We ran r²SCAN on Co substituting for Ru in Ru2PtGa3 (P4/mmm) (1 in 8) (remark: doubtful) and found that its substitution energy is 0.51 eV. When a sheet of NpO2F2 (R-3m) (3 layers) is calculated with LDA+U, the largest atomic spin magnetic moment is 1.133 Bohr magnetons. We ran r²SCAN on Fr2KYBr6 (Fm-3m) and found that its a-axis lattice constant is 11.79 Å. When H6SeSBr2 (R3m) is calculated with HSE06+D3, the GH is 6.85 GPa, the Young's modulus (Voigt–Reuss–Hill average) is 17.34 GPa, the single-crystal elastic constant C11 is 32.66 GPa, the single-crystal elastic constant C12 is 12.00 GPa, the single-crystal elastic constant C13 is 10.61 GPa and the single-crystal elastic constant C33 is 9.14 GPa. We ran r²SCAN on wolframite-type NiMoO4 (P2/c) and found that its largest atomic spin magnetic moment is 1.608 Bohr magnetons. In the lab, NiMoO4 (C2/m) shows an ordered moment of 1.62 μB (for Ni, 1.5 K, neutron powder diffraction). We ran LDA on CaMg5Cu2(100) (Immm) (10.2-Å-thick slab) (remark: doubtful) and found that its mean density of states in a window of roughly ±0.2 eV centred on EF is 0.623 states/eV per atom. We ran r²SCAN+D3(BJ) on V substituting for Bi in Ba2BiTaO6 (C2/m) (1 in 4) and found that its net spin magnetic moment per cell is 2 Bohr magnetons and its largest atomic spin magnetic moment is 1.620 Bohr magnetons. When Sr2GdO4(010) (Pbam) (15.1-Å-thick slab) is calculated with HSE06, the ionization potential is 4.44 eV. We ran HSE06@PBE on the (11-20) surface of MgS2 (R-3m) (5.9 Å film) and found that its ionization potential is 5.48 eV. We ran r²SCAN+rVV10 on a gold substitutional on mercury in Mg2CdHgSe4 (I-42m) (1 out of 4) (remark: doubtful) and found that its net spin magnetic moment per cell is 0.333 Bohr magnetons and its largest atomic spin magnetic moment is 0.087 Bohr magnetons. We ran r²SCAN+rVV10 on Mo3Ru2Ni(11-20) (P-6m2) (6.8-Å-thick slab) and found that its workfunction is 4.33 eV. We ran WC on a lead substitutional on tin (site 3 of 3) in SnSi3 (Pm) (1 out of 6) and found that its mean density of states in a window of roughly ±0.4 eV centred on EF is 0.148 states/eV per atom. When CsAgSnCl6 (P312) is calculated with BEEF-vdW, the calculated widest DOS gap near the Fermi level EF is 2.088 eV and the calculated ε(lowest unoccupied) − ε(highest occupied) is 2.088 eV. We ran r²SCAN+D3(BJ) on AlSBr (C2/m) and found that its a-axis lattice constant is 14.02 Å, its cell length b is 3.694 Å and its length of lattice vector c is 6.678 Å. We ran EV93 on LiRaFeF6(11-20) (P312) (5.3-Å-thick slab) and found that its magnetic moment is 0.56 μB per atom. When the (110) surface of SnGe5 (Cmc21) (12.3 Å film, hydrogen-capped) is calculated with GGA-PBEsol, the calculated VBM–CBM gap is 0.75 eV.